Computed values

* CoCu3Al4 [P4/mmm, tetragonal]: DFT (r2SCAN) atomic volume 12.5 A^3/atom
* rock-salt CoO [Fm-3m], -1.6% biaxial strain in the (110) plane: PET-OMat-S (machine-learned potential) (remark: not the ground state) atomic volume 9.7 A^3/atom [measured: unstrained CoO (Fm-3m): volume 9.65 Å³/atom (diffraction)]
* CrCo2 [Cmcm, orthorhombic], under biaxial strain of +2% in the (001) plane: DFT (r2SCAN) calculated energy band gap 0.00 eV
* Cd3Zn3Se5Te [P3m1]: Stillinger-Weber (force field) stiffness matrix element C44 24.05 GPa, Poisson's ratio (Hill) 0.292, isotropic aggregate V_P 4.203 km s⁻¹, aggregate shear-wave velocity V_S 2.278 km s⁻¹, Θ_D (elastic) 255.4 K
* Pt8Al [I4/mmm, tetragonal]: SevenNet-0 (machine-learned potential) atomic volume 15.5 A^3/atom
* ordered Hf0.5Zr0.5Ga [C2, monoclinic], under biaxial strain of -4.5% in the (100) plane: BEEF-vdW calculated energy band gap 0.00 eV
* Na3CrF6 [P-31c, trigonal]: r²SCAN+rVV10 highest spin magnetic moment among all atomic sites 2.394 μ_B
* Ti3AuIn2 [P4/mmm, tetragonal], under biaxial strain of +3% in the (001) plane: DFT (r2SCAN) relative change in the (001) interplanar spacing -3.299 %